PBE run on chalcopyrite ZnSiAs₂ (space group No. 122) finished: volume per atom = 22.2 Å³ per atom
BLYP run on B1 LaTe finished: isotropic shear modulus = 19.6 GPa, tensile modulus (isotropic) = 51.5 GPa, isotropic Poisson's ratio = 0.317, elastic stiffness c11 = 113 GPa, elastic stiffness c12 = 14.0 GPa, elastic stiffness c13 = 14.0 GPa
HSEsol run on spinel ZnCr2S4 (space group Fd-3m) finished: volume per atom = 17.4 Å³ per atom; vs measured: volume 17.72 Å³/atom (diffraction)
rev-vdW-DF2 run on orpiment (As₂S₃) finished: volume per atom = 23.0 Å³ per atom; vs measured: volume 23.38 Å³/atom (diffraction)
rVV10 run on TiAl3-type TaPd₃ finished: enthalpy of formation = -0.46 eV/atom; vs measured: formation enthalpy -144.4 kJ/mol (direct synthesis calorimetry at 1473 K)
RPBE run on kyawthuite (BiSbO₄) finished: volume per atom = 14.5 Å³ per atom; vs measured: volume 12.86 Å³/atom (293 K, diffraction)
vdW-DF-cx run on Mn15Si26 (space group I-42d) finished: unit cell dimension a = 5.460 Å, unit-cell parameter c = 64.715 Å; vs measured: a = 5.531 Å (298 K)
revPBE run on beryllonite (NaBePO₄) (space group No. 14) finished: enthalpy of formation = -2.32 eV/atom
r2SCANh run on MoBr₃ (space group No. 59) finished: volume per atom = 31.7 Å³ per atom; vs measured: volume 28.70 Å³/atom (298 K, diffraction)
AFQMC run on rock-salt NaF, r2SCAN-optimized structure (remark: in a supercell of 8 atoms, carried to the infinite crystal by the RPA) finished: volume per atom = 12.2 Å³ per atom; vs measured: volume 12.44 Å³/atom (303 K, diffraction)
HSEsol run on InVO₄ (space group No. 63) finished: calculated VBM–CBM gap = 4.88 eV
G₀W₀@r2SCAN+U run on Ni₃TeO₆ (space group No. 146), after r2SCAN+U structural relaxation finished: calculated smallest valence-to-conduction band separation at the same k-point = 3.54 eV; vs measured: band gap 2.6 eV (single crystal, optical transmittance)
revPBE+D3 run on rock-salt EuSe (space group Fm-3m) finished: isotropic shear modulus = 35.3 GPa, tensile modulus (isotropic) = 84.9 GPa, isotropic Poisson's ratio = 0.205, elastic stiffness c11 = 140 GPa, elastic stiffness c12 = 1.9 GPa, elastic stiffness c13 = 1.9 GPa; vs measured: C11 116 GPa (cubic, 77 K), C12 12 GPa (cubic, 77 K)
r2SCAN+rVV10 run on CsCeCdSe₃ (space group No. 63) finished: Ce spin moment = 1.02 μ_B
revPBE run on LaPt (space group Cmcm) finished: unit cell dimension a = 4.021 Å, unit-cell parameter b = 11.252 Å, unit-cell parameter c = 4.610 Å; vs measured: a = 3.974, b = 11.037, c = 4.558 Å (on the paper's own axes)
r2SCAN run on hcp Hf (space group P63/mmc) finished: isotropic shear modulus = 62.0 GPa, tensile modulus (isotropic) = 157 GPa, isotropic Poisson's ratio = 0.264, elastic stiffness c11 = 192 GPa, elastic stiffness c12 = 72.5 GPa, elastic stiffness c13 = 65.5 GPa; vs measured: shear modulus 56 GPa (hcp, polycrystal, 298 K), Young's modulus 138 GPa (hcp), Poisson's ratio 0.28 (Voigt-Reuss-Hill average from elastic constants), C11 188.1 GPa (hexagonal, single crystal, 298 K), C12 77.2 GPa (single crystal, 298 K), C13 66.1 GPa (α, hcp, single crystal, 298 K, adiabatic)